- orthorhombic chromium monoboride: PBEsol volume 8.1 Å³ per atom [experiment: volume 8.50 Å³/atom (diffraction)]